formula & symmetry & system & functional & result & measured \\
\hline
marcasite-type OsP2 & Pnnm & - & PBEsol & a-axis length 5.099 Å; unit-cell edge length b 5.895 Å; unit-cell parameter c 2.914 Å; density 9.563 g/cm3; mean nearest-neighbor separation 2.275 Å; average bond length from P to its 4 closest atoms 2.336 Å & a = 5.101, b = 5.902, c = 2.918 Å (diffraction, on the paper's own axes), density 9.47 g/cm³ (orthorhombic) \\
PtSe2 & - & nanosheet, two layers, parallel, Se over a deeper Se & PBE+D3(BJ) & a-axis length 3.734 Å; mean nearest-neighbor separation 2.518 Å; thickness excluding van der Waals radii 7.593 Å; center-to-center interlayer distance 4.970 Å & - \\
Nb3CN2 & P-6m2, No. 187 & - & PBEsol & a-axis length 2.964 Å; unit-cell parameter c 8.540 Å; density 8.146 g/cm3; mean nearest-neighbor separation 2.213 Å; average bond length from Nb to its 6 closest atoms 2.226 Å & - \\
GaCBr & - & nanosheet, two layers, parallel, Br over C & PBE+D3(BJ) & a-axis length 3.410 Å; mean nearest-neighbor separation 2.073 Å; thickness excluding van der Waals radii 17.12 Å; center-to-center interlayer distance 10.19 Å & - \\
Ni2PdPt3Fe2 & Pmm2, No. 25 & - & PBE & a-axis length 3.773 Å; unit-cell edge length b 3.839 Å; unit-cell parameter c 7.564 Å; density 13.95 g/cm3; mean nearest-neighbor separation 2.625 Å; average bond length from Fe to its 12 closest atoms 2.686 Å & - \\
SnO2 & - & nanosheet, two layers, turned 180°, O over Sn & PBE+D3(BJ) & a-axis length 3.218 Å; mean nearest-neighbor separation 2.115 Å; thickness excluding van der Waals radii 6.521 Å; center-to-center interlayer distance 4.495 Å & - \\
Zr2SrBaO6 & P4/mmm, No. 123 & - & PBE & a-axis length 4.205 Å; unit-cell parameter c 8.410 Å; density 5.621 g/cm3; mean nearest-neighbor separation 2.267 Å; average bond length from Zr to its 6 closest atoms 2.103 Å & - \\
GeSb2S4 & - & sheet, two layers, turned 180°, S over a deeper S & rev-vdW-DF2 & a-axis length 3.848 Å; mean nearest-neighbor separation 2.657 Å; thickness excluding van der Waals radii 22.85 Å; center-to-center interlayer distance 12.82 Å & - \\
GaTe & - & nanosheet, two layers, turned 180°, Te over a hollow & PBE+D3(BJ) & a-axis length 4.081 Å; mean nearest-neighbor separation 2.565 Å; thickness excluding van der Waals radii 13.22 Å; center-to-center interlayer distance 8.213 Å & - \\
WSTe & - & sheet, two layers, turned 180°, S over Te & PBE+D3(BJ) & a-axis length 3.325 Å; mean nearest-neighbor separation 2.525 Å; thickness excluding van der Waals radii 10.47 Å; center-to-center interlayer distance 7.065 Å & - \\
ReVHf & Imma, No. 74 & - & PBEsol & a-axis length 5.152 Å; unit-cell edge length b 5.183 Å; unit-cell parameter c 7.284 Å; density 14.19 g/cm3; mean nearest-neighbor separation 2.725 Å; average bond length from Hf to its 16 closest atoms 3.060 Å & - \\
ZrS2 & - & nanosheet, two layers, turned 180°, S over a deeper S & PBE+D3(BJ) & a-axis length 3.638 Å; mean nearest-neighbor separation 2.557 Å; thickness excluding van der Waals radii 8.736 Å; center-to-center interlayer distance 5.817 Å & - \\
AlInO3 & - & nanosheet, two layers, turned 180°, O over O & PBE+D3(BJ) & a-axis length 3.119 Å; mean nearest-neighbor separation 1.980 Å; thickness excluding van der Waals radii 12.82 Å; center-to-center interlayer distance 7.984 Å & - \\
HfSSe & P3m1 & - & PBE+D3(BJ) & a-axis length 3.655 Å; unit-cell parameter c 5.926 Å; density 7.012 g/cm3; mean nearest-neighbor separation 2.579 Å; average bond length from Se to its 3 closest atoms 2.668 Å & - \\
BSb & - & nanosheet, two layers, parallel, Sb over B & rev-vdW-DF2 & a-axis length 3.702 Å; mean nearest-neighbor separation 2.213 Å; thickness excluding van der Waals radii 3.667 Å; center-to-center interlayer distance 3.105 Å & - \\
MoWP2As2 & Cm, No. 8 & - & r²SCAN & a-axis length 11.47 Å; unit-cell edge length b 3.230 Å; unit-cell parameter c 5.163 Å; density 8.538 g/cm3; mean nearest-neighbor separation 2.354 Å; cell angle beta (conventional cell) 90.60 deg & - \\